Compound  Symmetry  Case  observed  Method  Remark  Result
MnNa2SnTe4  No. 5  -  -  r2SCAN+rVV10  -  shear modulus μ 10 GPa; Young's modulus (Y) 25 GPa
BNi3O5  No. 10  -  -  r2SCAN+U  -  formation enthalpy -1.61 eV per atom
B2Be2O5  No. 46  -  -  DD-r2SCANH  -  calculated band gap E_g 9.75 eV
beta-O3PbTe  -  -  -  HSE06 hybrid DFT  -  calculated band gap E_g 3.83 eV
MgMnCoNi  F-43m  -  -  r2SCAN meta-GGA  -  ρ 6.48 g cm⁻³; cohesive energy E_c 3.62 eV per atom; density of states at the Fermi level 0.71 per eV per atom
glaserite-type O8Rb3V2Y  -  -  -  HSE06 hybrid DFT  -  calculated direct gap E_g^dir 5.10 eV
MnO3Rb3  No. 2  -  -  r2SCAN meta-GGA  -  maximum atomic magnetic moment μ_max 2.98 μ_B; magnetization 0.00 T; energy of the lowest non-ferromagnetic order relative to the ferromagnetic state -48.2 meV per magnetic atom
F6Pt  No. 148  -  -  r2SCAN meta-GGA  -  formation enthalpy -1.23 eV per atom
Zn3TaO3F5  Pmm2  -  -  r2SCAN meta-GGA  -  cell volume per atom 11.5 Å^3/atom
Fe2Zn  No. 227  -  -  r2SCAN meta-GGA  -  ρ 7.45 g cm⁻³; formation energy ΔE_cp relative to the most competing phases 248 meV/atom; cohesive energy E_c 3.37 eV per atom; density of states at the Fermi level 0.74 per eV per atom
ClILi2  No. 156  -  -  r2SCAN meta-GGA  -  total magnetic moment per atom 0.00 μB per atom
BRh2Y  No. 62  -  -  r2SCAN meta-GGA  -  total magnetic moment per atom 0.00 μB per atom
O4RhRu  No. 65  -  -  r2SCAN meta-GGA  -  formation enthalpy -1.10 eV per atom
AgK2  No. 191  -  -  DFT (PBE)  -  calculated band gap E_g 0.00 eV
Mn3N2  No. 139  NSP calculation  Mn3N2 (I4/mmm): formation enthalpy = -194 kJ/mol, or -0.403 eV per atom (give or take 0.016, for the composition Mn₃N₁.₉₅, by oxide melt solution calorimetry)  DFT (PBE)  -  formation enthalpy 0.01 eV per atom
Hf2InNbO8  No. 1  compare: mixture  -  DFT (PBEsol)  -  volume V from the PBE functional revised for solids (PBEsol) 11.48 Å^3/atom; formation energy calculated with the PBEsol functional -2.904 eV per atom
FeLi2O4Sc  No. 74  -  -  r2SCAN+U  -  total magnetic moment per atom 0.00 μB per atom
Ti2TcNi  Fm-3m  -  -  r2SCAN meta-GGA  -  maximum atomic magnetic moment μ_max 0.41 μ_B; magnetization 0.00 T; absolute spin polarisation at the Fermi level 0.0 %; energy of the lowest non-ferromagnetic order relative to the ferromagnetic state -5 meV per magnetic atom
MgNiRh2B  P2/m  -  -  r2SCAN meta-GGA  the magnetic order is undecided  total magnetic moment per atom 0.00 μB per atom
Co2H6LiTa  No. 225  -  -  r2SCAN meta-GGA  -  bulk elastic modulus 170 GPa
elpasolite CoCs2F6K  -  -  -  r2SCAN meta-GGA  -  cell volume per atom 17.5 Å^3/atom
double perovskite AlH6K2Na  -  -  -  r2SCANh  -  formation enthalpy -0.35 eV per atom
La6Mg7Ag5  P-62m  -  -  r2SCAN meta-GGA  -  formation enthalpy -0.23 eV per atom
Cu2IrOsTi2  No. 99  -  -  DFT (PBE)  -  cell volume per atom 14.1 Å^3/atom
CsNaS  P4/nmm  -  -  r2SCAN+rVV10  -  shear modulus μ 12.6 GPa; Young's modulus (Y) 32 GPa
HfIrSn  No. 216  -  -  r2SCAN meta-GGA  -  ρ 12.81 g cm⁻³; cohesive energy E_c 6.38 eV per atom; density of states at the Fermi level 1.176 per eV per atom
B4Cr4SiZn  No. 65  -  -  r2SCAN meta-GGA  -  shear modulus μ 154 GPa; Young's modulus (Y) 385 GPa
CoFeGa  No. 194  -  -  DFT (PBE)  -  maximum atomic magnetic moment μ_max 2.49 μ_B; magnetization 1.05 T; absolute spin polarisation at the Fermi level 35 %; energy of the lowest non-ferromagnetic order relative to the ferromagnetic state 62 meV per magnetic atom
HfO6Ti2  No. 136  -  -  r2SCAN+rVV10  -  cell volume per atom 11.0 Å^3/atom
Li2Se4SnSr  No. 121  -  -  DFT (PBE)  -  ρ 4.26 g cm⁻³; formation energy ΔE_cp relative to the most competing phases -2 meV/atom; cohesive energy E_c 3.46 eV per atom
PtSiTi  No. 62  -  -  r2SCAN meta-GGA  -  ρ 10.17 g cm⁻³; cohesive energy E_c 6.08 eV per atom; density of states at the Fermi level 0.14 per eV per atom
F7HfInPb  No. 8  -  -  HSE06 hybrid DFT  -  cell volume per atom 17.3 Å^3/atom